Simulation summary

Q: What does DFT (r2SCAN) give for Rh$_{2}$CoFe$_{3}$Si$_{2}$ in P$\bar{4}$m2?
A: The mean atomic volume is 12.1 Å3/atom.

Q: What does DFT (r2SCAN) give for lithium potassium sulfate in P6$_{3}$?
A: The mean atomic volume is 14.1 Å3/atom.
In experiments on KLiSO4 (P63), the volume is 14.12 Å³/atom (diffraction).

Task: estimate the r2SCAN+U result for olivine FePO4 in Pnma.
Answer: mean atomic volume 11.5 Å3/atom
In the lab, FePO4 (Pnma) shows a volume of 11.32 Å³/atom (diffraction).

Task: estimate the DFT (r2SCAN) result for CuY$_{2}$LiSe$_{4}$ in R$\bar{3}$m.
Answer: mean atomic volume 23.1 Å3/atom

Q: What does hybrid DFT (HSE06) give for Ag$_{2}$CaSrP$_{2}$ in P$\bar{3}$m1?
A: The mean atomic volume is 22.2 Å3/atom.

Q: What does DFT (r2SCAN) give for Zr5Sn3C in P63/mcm?
A: The mean atomic volume is 20.2 Å3/atom.
Experimentally, it has a volume of 19.82 Å³/atom (diffraction).

Q: What does DFT (r2SCAN) give for BeFe$_{3}$TaHf in P$\bar{3}$m1?
A: The mean atomic volume is 13.2 Å3/atom.

Task: estimate the DFT (r2SCAN) result for LuMn2 in Cmcm.
Answer: mean atomic volume 18.9 Å3/atom